First-principles data

Pb2TeO5 (space group C2/m); PBEsol; mean electronic dielectric constant ε∞ 5.131; long-wavelength refractive index n∞ averaged over polarisation directions 2.265
TaPd3 (space group P2_1/m); PBEsol; V/N 14.9 A^3/atom [measured: TaPd3 (I4/mmm): volume = 15.01 Å³/atom (diffraction)]
PtCoNi2Si2 (space group P4mm); vdW-DF-C09; V/N 12.0 A^3/atom
K3InBr4 (space group I4/mmm); PBEsol; effective mass of electrons 0.39 m_e
TaSe2 (space group P-6m2), La substituting for Ta (site 2 of 3), 1 in 16; r2SCAN (remark: doubtful: the cells may differ in a second way, such as a distortion that only some of them made, so their differences needn't come from the stated change); electronic density of states near the Fermi level (within about 0.4 eV) 0.528 states/eV per atom
TaMo(100) surface (space group C2/m), 11.9 Å film; EAM (force field); E_surf 2.55 J/m^2
pilsenite (Bi4Te3), Sr substituting for Bi (6-fold site), 1 in 16; r2SCAN; energy of substitution -3.15 eV
Ba4CoTaO8 (space group Cmmm), Cs substituting for Ba (site 2 of 2), 1 in 12; r2SCAN; cell length a 5.840 angstrom; unit-cell edge length b 13.21 angstrom; lattice parameter c 5.802 angstrom; mean dopant–neighbour distance over the 9 closest atoms 2.971 angstrom; lattice volume change on a per-atom basis 0.790 %
Sr2AuZn4Al3 (space group P-4m2), neutral Al monovacancy (4-fold site), 40-atom cell, from the pure elements; r2SCAN; formation energy E_f 1.06 eV
Dion–Jacobson layered perovskite CsBiNb2O7; HSE06; cell length a 11.58 angstrom; unit-cell edge length b 5.419 angstrom; lattice parameter c 5.502 angstrom [measured: a = 11.37, b = 5.422, c = 5.496 Å (295 K, powder XRD, on the paper's own axes)]
ZrTiGe2O8 (space group Cmm2), Sb substituting for Ge (site 1 of 2), 1 in 4; PBEsol (remark: doubtful); mean dopant–neighbour distance over the 6 closest atoms 2.014 angstrom
TaMoSe4 (space group Pm), sheet, 1 layer; rVV10; electronic density of states near the Fermi level (within about 0.2 eV) 0.626 states/eV per atom
Cs3RbPd2H4 (space group Amm2); N12; effective mass of electrons 0.39 m_e
YScNi2Zn (space group Imm2); MACE-MPA-0 (machine-learned potential); softest optical mode frequency at q = 0 (negative if unstable) 106.9 cm^-1
BaFe2H6 (space group P6/mmm); r2SCAN; electronic density of states near the Fermi level (within about 0.2 eV) 0.180 states/eV per atom; DOS spin polarization near EF -50.35 %; maximum atom-resolved spin moment 2.367 μ_B
CaFeNiSi2 (space group I-4m2); r2SCAN; electronic density of states near the Fermi level (within about 0.4 eV) 0.486 states/eV per atom